Simulation summary

PBE gives CuPt-ordered In2AsSb (space group R3m) a total DOS at the Fermi energy of 0.023 states/eV per atom.
r²SCAN gives L10 NiPt (space group P4/mmm) a lowest q = 0 optical phonon frequency ν_opt (minus sign if imaginary) of 176.9 cm^-1.
PET-OMat-S (machine-learned potential) gives rhombohedral GaInAsSb (space group R3m) (at 4 GPa) a V/N of 27.7 Å³/atom.
GW (G0W0 from PBE) gives orthorhombic strontium dioxide (SrO2) (space group Cmmm) (at 4 GPa) a computed min. direct gap of 5.090 eV.
PBEsol predicts that trigonal WSiC2 (space group P3m1) (-1% isotropic strain within the (0001) plane) (remark: doubtful: the average over energy may be far from the value at the Fermi level itself, and can even change the other way) has an average DOS within approximately ±0.2 eV of the Fermi level of 0.314 states/eV per atom.
PET-MAD-S 1.6 (machine-learned potential) gives monoclinic Zr4Hf4C3N5 (space group Cm) a lowest q = 0 optical phonon frequency ν_opt (minus sign if imaginary) of 91.65 cm^-1.
PBE gives tetragonal Al2Nb (space group I4/mmm) (at 6 GPa) a V/N of 15.8 Å³/atom.
optB86b-vdW predicts that hexagonal NiTiSi (space group P-62m) has a computed band gap of 0.00 eV.
rSCAN gives trigonal PbSiGe2 (space group P3m1) (same cell size and shape as SnSiGe2) an average DOS within approximately ±0.2 eV of the Fermi level of 0.083 states/eV per atom.
PBEsol gives cubic perovskite lead(II) titanate (at 4 GPa) a computed band gap of 1.50 eV.
PBE predicts that rhombohedral AlFe2BiO6 (space group R3) (shear strain of +3.6% between the [1-100] and [0001] directions) has a net spin moment of 0.00 μ_B/atom.
WC predicts that löllingite-type ruthenium diarsenide has a V/N of 17.0 Å³/atom. As measured, it has a volume of 16.61 Å³/atom (diffraction).